| Compound | Space group | Case | Functional | Remark | Result | experiment |
|---|---|---|---|---|---|---|
| In₄PbTe₃ | I4/mcm | - | PET-OMAD-S (machine-learned potential) | - | shear modulus (Hill average) 14.40 GPa; Young's modulus (Hill average) 37.67 GPa; elastic constant C11 50.07 GPa; elastic constant C12 29.41 GPa; elastic constant C13 18.68 GPa; elastic constant C33 60.36 GPa | - |
| S₇SeSn₄ | R3m | -2.4% biaxial strain in the (10-10) plane, other dimensions held | DFT (LDA) | - | mean distance to the nearest neighbour 2.547 Å; shortest distance from S to its first shell of neighbours 2.530 Å; longest distance from S to its first shell of neighbours 2.561 Å | - |
| AgNiZr₂ | P4/mmm | - | DFT (PBEsol) | without LO-TO splitting | top optical phonon 179 cm-1 | - |
| As₃Ga₃In₂P₂ | Cm | +0.5% biaxial strain in the (010) plane | HSE06@PBE | - | calculated smallest direct gap 1.125 eV | - |
| bismuth trioxide | P-3m1 | - | DFT (r2SCAN) | - | mean electron mass 0.29 m_e | - |
| NaNbO3 | R3m | +4.5% shear strain between [1-100] and [11-20] | DFT (PBEsol) | doubtful | hole mass (harmonic mean over directions) 1.591 m_e | - |
| SiO2 | I41/amd | -1.6% uniaxial strain along [100] | HSE06@PBE | - | calculated band gap 7.96 eV | unstrained SiO2 (phase not stated): band gap = 9.0 eV (indirect) |
| InN₃ScY | Imm2 | +1.8% shear strain between [001] and [100] | r2SCAN+rVV10 | doubtful | hole mass (harmonic mean over directions) 0.634 m_e | - |
| HfLi₂MoO₆ | R3 | -1.6% biaxial strain in the (0001) plane | DFT (PBEsol) | - | energy relative to the unstrained cell 5.798 meV/atom; mean in-plane stress, positive in tension -5.099 GPa | - |
| Ga₃In₂N₅ | C2 | - | DFT (PBEsol) | - | mean electron mass 0.08 m_e | - |
| ZrPtS4 | P2/m | - | PBE0@PBE | - | calculated smallest direct gap 2.334 eV | - |
| molybdenum | Im-3m | - | DFT (PBE) | - | volume 15.8 Å³/atom | volume = 15.59 Å³/atom (diffraction) |
| manganese diboride | P6/mmm | -2.4% biaxial strain in the (11-20) plane | DFT (PBE) | not the ground state | lattice constant a 2.939 Å; lattice constant c 2.862 Å; density 5.835 g/cm³; mean distance to the nearest neighbour 1.864 Å; shortest distance from Mn to its first shell of neighbours 2.203 Å; longest distance from Mn to its first shell of neighbours 2.246 Å | unstrained MnB2 (P6/mmm): density = 5.3 g/cm³; unstrained MnB2 (hexagonal, P6/mmm): a = 3.009, c = 3.037 Å |
| Ag₆AlSb | Pmm2 | - | DFT (PBE) | - | volume 18.6 Å³/atom | - |
| β-gallium(III) nitride | - | - | GW (G0W0 from LDA) | - | calculated band gap 3.28 eV | band gap = 3.3 eV (cubic) |
| NbTaSi4 | F222 | - | PET-OMat-S (machine-learned potential) | - | shear modulus (Hill average) 124.5 GPa; Young's modulus (Hill average) 302.4 GPa | - |
| MgZrBi2 | R-3m | -0.5% uniaxial strain along [0001] | DFT (PBEsol) | - | density of states within about 0.2 eV of the Fermi level 0.420 states/eV per atom; mean Fermi velocity 4.959 10⁵ m/s; energy relative to the unstrained cell 0.055 meV/atom; uniaxial stress, positive in tension -0.232 GPa | - |
| I₂MoP₂W | P-6m2 | at 4 GPa | DFT (LDA) | - | density of states within about 0.2 eV of the Fermi level 0.498 states/eV per atom | - |
| Ca2CoReO6 | I4/m | - | DFT (PBE) | - | volume 11.7 Å³/atom | - |
| AlGa₄N₆Sc | Cm | - | DFT (PBEsol) | doubtful | hole mass (harmonic mean over directions) 1.001 m_e | - |
| fcc lanthanum | Fm-3m | - | rSCAN | doubtful | density of states within about 0.2 eV of the Fermi level 1.861 states/eV per atom | - |
| InO₃Sc | R32 | - | DFT (PBE) | - | calculated smallest direct gap 2.985 eV | - |
| CsF₄KMn | P4/mmm | - | PBE+U | - | lattice constant a 4.329 Å; lattice constant c 14.33 Å | - |
| Bi₄K₂S₇ | C2/c | - | WC | - | mean electron mass 0.96 m_e | - |